First-principles data

YScAu₂Ge₂ in P3m1, #156, +1.6% equibiaxial strain in (0001) | PBEsol | theoretical band gap 0.00 eV
SrCaSF₂ in I4mm, #107, m/n superlattice, m = 1, n = 1 | HSE06 | theoretical band gap 4.53 eV
FrScTe₂ in P6₃/mmc, #194 | HSE06 | theoretical band gap 1.64 eV
CsScS₂O₈ in P3̄m1, #164, in the unit cell of RbScS₂O₈ | PBE0-1/3+SOC | theoretical band gap 7.96 eV
L12 TiIr₃ in Pm3̄m, #221, 20 GPa | HSE06 | theoretical band gap 0.00 eV
β-Cu₂HgI₄ in I4̄2m, #121, -3% uniaxial deformation along [001] | HSE06 | theoretical band gap 1.95 eV; vs measured: Cu2HgI4 (I-42m): band gap = 1.96 eV (film, optical measurement)
Ca2GdO3 in P-3m1 | HSE06 (remark: not the ground state) | theoretical band gap 0.00 eV
Be2Mg2STe3 in Pmm2 | MS-PBEl | theoretical band gap 2.04 eV